formula	symmetry	case	functional	remark	result	measured
GeInN2Zr4(11-20) slab	P-6m2, #187	6.5 Å thin film	r2SCAN+SOC	doubtful: it includes the strain energy of another functional's geometry	surface formation energy 1.6 J/m2	-
intermetallic HfWZn4	F-43m, #216	neutral antisite Zn on the W sublattice, 24-site supercell	r2SCAN meta-GGA	-	density of states N(E) averaged over approximately EF ± 0.4 eV 0.369 states/eV per atom	-
RaMnSbF	P4/nmm	-	DFT (PBEsol)	not the ground state	density of states N(E) averaged over approximately EF ± 0.2 eV 0.554 states/eV per atom; near-EF spin polarization -5.77 %; G_Hill 16.34 GPa; Young's modulus (Voigt–Reuss–Hill average) 43.64 GPa; c11 78.57 GPa; c12 20.49 GPa	-
intermetallic TiIrPdCu(110) slab	F-43m, #216	6.4 Å thin film	r2SCAN meta-GGA	-	density of states N(E) averaged over approximately EF ± 0.2 eV 0.491 states/eV per atom	-
FrRbO4 (francium rubidium oxide)	C2/m, #12	(010) slab, 6.4 Å thin film	r2SCAN meta-GGA	-	workfunction 3.9 eV	-
CsKAg2F6	I422	-	DFT-LDA	-	density of states N(E) averaged over approximately EF ± 0.4 eV 0.264 states/eV per atom	-
WPt3	Pmmn	(100) surface, 6.8 Å film	HSE06 hybrid DFT	doubtful: it includes the strain energy of another functional's geometry	surface formation energy 2.2 J/m2	-
ordered Zn0.5Cd0.5GePAs	C2, #5	-	DFT (PBEsol)	-	B0 72 GPa	-
Mo2Co3Si4	Imm2	(010) surface, 5.8 Å film	PBEsol+DMFT	-	theoretical E_gap 0.0 eV	-
Co4Ni3Ag	P-4m2	neutral Co vacancy (site 1 of 3), 32-atom cell	r2SCAN meta-GGA	-	average outward movement of the atoms coordinating the defect site -0.043 Å; maximum host-atom displacement Δr_max 0.134 Å	-
LiO2 (lithium oxide)	Pbca, #61	(001) slab, 7.4 Å thin film	vdW-DF-cx	-	electron affinity (EA) 4.6 eV	-
CdTe (cadmium telluride)	Pbca, #61	-	HSE06 hybrid DFT	-	volume per atom 37 Å³/atom	CdTe (F-43m): volume = 34.01 Å³/atom (diffraction)
ordered Mg0.375Cd0.25Zn0.375O	Cm, #8	neutral Zn vacancy defect (site 3 of 3), 32-site supercell	r2SCAN meta-GGA	-	net spin magnetic moment per cell 2 μ_B; max. atomic spin moment ms 0.584 μ_B	-
Bi3SbTe2(010) slab	C2/c, #15	20.9 Å thin film	BEEF-vdW	-	density of states N(E) averaged over approximately EF ± 0.2 eV 0.544 states/eV per atom	-
Fr2Se	Fm-3m	(110) surface, 6.0 Å film	DFT (PBEsol)	-	surface formation energy 0.2 J/m2	-
intermetallic HfTiCu(110) slab	P4/nmm, #129	8.6 Å thin film	MACE-MPA-0 (machine-learned potential)	-	surface formation energy 1.7 J/m2	-